First-principles data

Compound  Symmetry  System  lab value  Theory  Remark  Result
alpha-GeTe  R3m  -0.8% biaxial strain in the (0001) plane  -  MACE-MPA-0 (machine-learned potential)  -  strain energy per atom 0.764 meV per atom; average in-plane stress (tensile positive) -0.526 GPa
ordered Ge0.25Si0.75O2  Cmmm, orthorhombic  -  -  HSE06@PBE  -  computed band-gap energy 5.55 eV
ordered InP0.25As0.5Sb0.25  Amm2, orthorhombic  uniaxial strain ε = +1.6% along [010]  -  GGA-PBE  -  cell parameter a 4.412 angstrom; lattice constant b 8.996 angstrom; c-axis length 12.38 angstrom; density 5.151 g/cm3; ⟨dNN⟩ 2.665 angstrom; minimum distance from In to its nearest neighbors 2.627 angstrom
W2S3Se  P21/m  -  -  r2SCAN+rVV10  doubtful: it includes the strain energy of another functional's geometry  relative energy E_rel (reference: Pmm2 ordering) -0.611 meV per atom
VNbAs2Cl2  P2/m, monoclinic  (010) plane strained biaxially by +3%  -  WC  -  largest single-site spin moment (m_max) 1.600 μB
Cu3Au-type MnNi3  -  +1% equibiaxial strain in (111), other strain components zero  unstrained MnNi3 (Pm-3m): ordered moment = 3.2 μB (for Mn, ordered alloy)  GGA-PBE  -  density of states at the Fermi energy 0.904 states/eV per atom; average band velocity magnitude at EF 2.639 10⁵ m/s; spin polarization around the Fermi energy 2.70 %; largest single-site spin moment (m_max) 3.072 μB
In2GaAs3  I-4m2  +1.2% biaxial strain in the (001) plane  -  GGA-PBEsol  -  frequency of the lowest Γ-point optical mode (negative values denote imaginary frequencies) 49.07 cm⁻¹
lanthanum monoselenide  Fm-3m, cubic  fixed LaTe cell  unstrained LaSe (Fm-3m): bulk modulus = 74 GPa  GGA-PBE  -  K0 26 GPa
IrCu2Al6  P2/m  at 16 GPa  -  PET-OMAD-S (machine-learned potential)  -  mean atomic volume 14.5 Å3/atom
Ge3Si  R-3m  +1.5% biaxial strain in the (0001) plane  -  GGA-PBE  -  strain energy per atom 5.241 meV per atom; average in-plane stress (tensile positive) 2.340 GPa
TaSiC2  P3m1, trigonal  (0001) plane strained biaxially by +2%  -  PET-OMat-S (machine-learned potential)  -  strain energy per atom 11.48 meV per atom; average in-plane stress (tensile positive) 6.953 GPa
LaRu3Si2  P6/mmm, hexagonal  (10-10) plane strained biaxially by -1%  unstrained LaRu3Si2 (P6/mmm): a = 5.676, c = 3.558 Å (powder XRD at room temperature)  GGA-PBEsol  -  c-axis length 3.538 angstrom; density 8.536 g/cm3; ⟨dNN⟩ 2.538 angstrom; minimum distance from La to its nearest neighbors 3.231 angstrom; distance from La to its farthest first-shell neighbor 3.538 angstrom; strain perpendicular to the (10-10) plane 0.973 %